Sc2GeSiO7 [Cm] (+3% biaxial strain in the (001) plane) was studied in DFT-PBEsol, where its V/N equals 12.3 A^3/atom. rhombohedral FeCoSi<sub>4</sub> [R-3m] was studied in PET-OMat-S (machine-learned potential), where its V/N equals 13.0 A^3/atom. Within DFT-r2SCAN, cubic PtCu<sub>2</sub> [Fm-3m] is found to have a V/N of 15.7 A^3/atom. Within DFT-PBE, Co2Au2In3Al3 [Pm] is found to have a V/N of 18.0 A^3/atom. Within DFT-PBEsol, cubic NaPbI<sub>3</sub> [Pm-3m] is found to have a V/N of 47.7 A^3/atom. tetragonal TaNbO<sub>5</sub> [I4mm] was studied in DFT-PBE, where its V/N equals 19.1 A^3/atom. Within PET-OMat-S (machine-learned potential), Ag2In [P63/mmc] is found to have a V/N of 19.8 A^3/atom. Within DFT-r2SCAN, B2 LaZn is found to have a V/N of 26.4 A^3/atom. Measurements on LaZn (Pm-3m) find a volume of 26.37 Å³/atom (diffraction). Within vdW-DF-cx, spinel CdCr2S4 [Fd-3m] (no spin) is found to have a V/N of 17.8 A^3/atom. Experimentally, CdCr2S4 (Fd-3m) has a volume of 19.05 Å³/atom (diffraction). tetragonal VNi<sub>15</sub>Si<sub>4</sub> [P4/mmm] was studied in DFT-PBE, where its V/N equals 10.8 A^3/atom. Within DFT-PBE, monoclinic Ga<sub>3</sub>ScO<sub>6</sub> [Cm] is found to have a V/N of 11.6 A^3/atom. tetragonal ordered Sn<sub>0.25</sub>Ge<sub>0.25</sub>Si<sub>0.5</sub>N [I-4] was studied in PET-OMat-S (machine-learned potential), where its V/N equals 13.0 A^3/atom. Within PBE+U, AgCuCrO3 [Pnna] is found to have a V/N of 11.6 A^3/atom. trigonal ordered Mo<sub>0.75</sub>W<sub>0.25</sub>S<sub>1.25</sub>Se<sub>0.75</sub> [P3m1] (-0.8% biaxial strain in the (0001) plane) was studied in GFN1-xTB (tight binding) (remark: doubtful: it relaxed to a cell whose proportions differ from the given one's by over 8%), where its V/N equals 17.9 A^3/atom. cubic zirconium(IV) oxide [Fm-3m] (at 7.5 GPa) was studied in rigid-ion Morse (force field), where its V/N equals 10.8 A^3/atom. In experiments on ZrO2 (Fm-3m) at ambient pressure, the volume is 11.34 Å³/atom (diffraction). Within DFT-PBEsol, trigonal Mo<sub>3</sub>Ru<sub>6</sub>Co [P3m1] (-0.75% biaxial strain in the (0001) plane) is found to have a V/N of 13.6 A^3/atom. Within DFT (LDA), monoclinic ordered Ga<sub>0.25</sub>Al<sub>0.75</sub>As<sub>0.25</sub>Sb<sub>0.75</sub> [Cm] is found to have a V/N of 27.1 A^3/atom. Within PET-OMat-S (machine-learned potential), orthorhombic WHfSi<sub>2</sub>O<sub>8</sub> [Imm2] is found to have a V/N of 10.3 A^3/atom. Within SevenNet-l3i5 (machine-learned potential), stishovite (SiO2) [P42/mnm] (at 2.5 GPa) is found to have a V/N of 8.0 A^3/atom. As measured, SiO2 (P42/mnm) at ambient pressure has a volume of 7.77 Å³/atom (diffraction). cubic caesium manganese fluoride [Pm-3m] was studied in DFT-PBEsol, where its V/N equals 15.7 A^3/atom. tetragonal ordered Sr<sub>0.5</sub>Ca<sub>0.5</sub>CoO<sub>2</sub> [I4/mmm] was studied in DFT-PBE, where its V/N equals 12.6 A^3/atom. Ti2TaNi2Al11 [P4mm] (+3% biaxial strain in the (100) plane) was studied in PET-OMat-S (machine-learned potential), where its V/N equals 15.6 A^3/atom. rhombohedral TaWC<sub>2</sub> [R-3m] was studied in PET-OMat-S (machine-learned potential), where its V/N equals 10.8 A^3/atom. Within DFT-PBEsol, orthorhombic SbAlPAs [Pmm2] is found to have a V/N of 21.2 A^3/atom. Pb2ZrTiO6 [P4/mmm] was studied in SevenNet-l3i5 (machine-learned potential), where its V/N equals 13.7 A^3/atom. Within DFT-PBE, zinc-blende germanium carbide (+2.4% uniaxial strain along [111]) is found to have a V/N of 12.5 A^3/atom. CoNi3Al4 [P4/mmm] was studied in EAM (force field), where its V/N equals 13.3 A^3/atom. Mg3SSe2 [I-4m2] was studied in SevenNet-0 (machine-learned potential), where its V/N equals 25.7 A^3/atom. Within r²SCAN+D3(BJ), trigonal Sn<sub>2</sub>CGe [P3m1] is found to have a V/N of 21.8 A^3/atom. Within DFT-PBE, monoclinic SnGe<sub>13</sub> [Cm] (-2% biaxial strain in the (010) plane) is found to have a V/N of 24.0 A^3/atom. Within rev-vdW-DF2, orthorhombic PbBr<sub>2</sub> (plumbous bromide) [Cmce] is found to have a V/N of 36.2 A^3/atom. As measured, PbBr2 (Pnma) has a volume of 30.34 Å³/atom (diffraction). Ti2Ru3RhAl2 [P4/mmm] (+2% biaxial strain in the (001) plane) was studied in DFT-r2SCAN, where its V/N equals 14.3 A^3/atom.